(100) LaGe surface (Cmcm), 4.5 Å film by PBEsol → surface energy 1.3 J/m2
Nb12Al5SiC6 (P-62m) by MACE-MPA-0 (machine-learned potential) → shear modulus (Hill average) 90.13 GPa, Young's modulus (Hill average) 229.1 GPa, highest zone-centre vibration of the computed cell 575.5 cm⁻¹, energy of mixing from Nb2AlC and Nb2SiC in the P63/mmc structure 8.982 meV/atom, Poisson's ratio (Hill average) 0.271, longitudinal speed of sound in a polycrystal 6.698 km/s
In8P3As2Sb3 (Cm), neutral Sb-site vacancy (VSb) (site 3 of 3), 48-atom cell by PBEsol (remark: doubtful) → net spin moment of the cell 0.096 μB, largest spin moment on one atom 0.011 μB
In2Ga3N5 (Cm), neutral Ga-on-In antisite (site 2 of 2), 30-atom cell by HSE06@PBE → calculated widest gap near the Fermi level 1.342 eV, calculated gap between filled and empty levels 1.342 eV; vs lab value: In2Ga3N5 (alloy, P63mc): band gap = 2.05 eV (film, optical transmission)
FrVTe2 (C2/c), (100) surface, 11.3 Å film by r2SCAN+D3(BJ)-ATM → density of states within about 0.2 eV of the Fermi level 0.477 states/eV per atom, spin polarisation near the Fermi level 100 %, largest spin moment on one atom 2.290 μB
TaV5W6 (Immm) by TM → calculated band gap 0.0 eV
YScSn (P4/nmm) by r2SCAN → density of states within about 0.2 eV of the Fermi level 0.718 states/eV per atom
GaAl3N4 (Cc), B at the Ga position (BGa), 1 in 4 by HSE06 → calculated widest gap near the Fermi level 4.445 eV, calculated gap between filled and empty levels 4.445 eV; vs lab value: Al0.75Ga0.25N (alloy, wurtzite, P63mc): band gap = 5.25 eV (film, 300 K, deep-UV photoluminescence)
TiCu2Al (P63/mmc) by HSE06 → density of states within about 0.4 eV of the Fermi level 0.319 states/eV per atom
Ti4Pt3NiGe4 (P-4m2) by MACE-MPA-0 (machine-learned potential) → elastic constant C44 67.46 GPa, Poisson's ratio (Hill average) 0.344
GaB4P5 (R3m), neutral Ga self-interstitial (Ga_i), 40-atom cell, from the pure elements by SevenNet-0 (machine-learned potential) → defect formation energy 2.1 eV
RuFeIrSi (F-43m), Au at the Ru position (AuRu), 25% Au by HSE06 → density of states within about 0.4 eV of the Fermi level 0.372 states/eV per atom, spin polarisation near the Fermi level -4.17 %, net spin moment of the cell 18.92 μB, largest spin moment on one atom 3.569 μB
SrZnCdGa2 (C2) by r2SCAN → density of states within about 0.4 eV of the Fermi level 0.331 states/eV per atom
Cr2RhN (P-6m2), neutral Cr on the Rh site (CrRh), 36-atom cell, from the pure elements by SevenNet-0 (machine-learned potential) → defect formation energy 0.2 eV
Nb3WSeTe7 (Cm), Ta at the Nb position (TaNb) (site 2 of 3), 1 in 9 by r2SCAN+rVV10 (remark: doubtful: it includes the strain energy of another functional's geometry) → substitution energy 0.4 eV
TiMo3 (Cmmm), neutral Ti-site vacancy (VTi), 36-atom cell by r2SCAN+rVV10 → density of states within about 0.4 eV of the Fermi level 0.783 states/eV per atom
Ca3Sb2S4Te2 (C2/m), neutral Te-on-Ca antisite (site 2 of 2), 33-atom cell by HSE06+D3(BJ) → calculated widest gap near the Fermi level 1.348 eV, calculated gap between filled and empty levels 1.348 eV
YSc3Al4 (Im-3m) by WC → density of states within about 0.4 eV of the Fermi level 0.523 states/eV per atom
RbKSc2S4 (P-6m2), neutral S-site vacancy (VS) (site 1 of 2), 32-atom cell by PBE0 → calculated widest gap near the Fermi level 2.305 eV, net spin moment of the cell 0.000 μB, largest spin moment on one atom 0.001 μB
Rh3Pt5 (C2), neutral Pt-site vacancy (VPt) (next to 8 Pt and 4 Rh), 32-atom cell, Rh-rich by HSE06 (remark: doubtful: it includes the strain energy of another functional's geometry) → defect formation energy 1.2 eV
ZrCoNiIn (F-43m) by PBEsol → density of states within about 0.4 eV of the Fermi level 0.822 states/eV per atom, spin polarisation near the Fermi level -9.56 %, largest spin moment on one atom 0.622 μB
PdZrWSe6 (Cm), freestanding sheet, 1 layer by rev-vdW-DF2 (remark: doubtful) → work function 5.6 eV
Au6Sn3Bi (Cmc21), (100) surface, 9.3 Å film by HLE17 → work function 4.8 eV
TaWMo3 (I4mm), Nb at the W position (NbW), 1 in 5 by r2SCAN → density of states within about 0.4 eV of the Fermi level 0.405 states/eV per atom
BaAgI3 (C2/m) by r2SCAN+D4 → calculated smallest direct gap 3.291 eV
(10-10) In3Ga4Ge2 surface (P-62m), 12.5 Å film by SevenNet-l3i5 (machine-learned potential) → surface energy 0.3 J/m2
Ti3Pt2NiGe3 (P3m1), (11-20) surface, 6.2 Å film by N12-SX (remark: doubtful) → work function 4.1 eV
(110) Au7Ag2In2 surface (C2/m), 12.4 Å film by PBEsol (remark: doubtful: the cells may differ in a second way, such as a distortion that only some of them made, so their differences needn't come from the stated change) → work function 4.5 eV
Ca2AgO6At (R3), neutral Ag-site vacancy (VAg), 40-atom cell by PBEsol (remark: doubtful) → calculated widest gap near the Fermi level 0.211 eV
CsCl-type RhIn (Pm-3m), Al at the In position (AlIn), 1 in 16 by SOGGA (remark: doubtful: it includes the strain energy of another functional's geometry) → substitution energy -0.9 eV
CoSnPb (P4/mbm) by optB88-vdW (remark: doubtful: it includes the strain energy of another functional's geometry) → energy of formation 0.1 eV/atom
LuScO2 (R-3m), (11-20) surface, 5.2 Å film by r2SCAN → work function 2.8 eV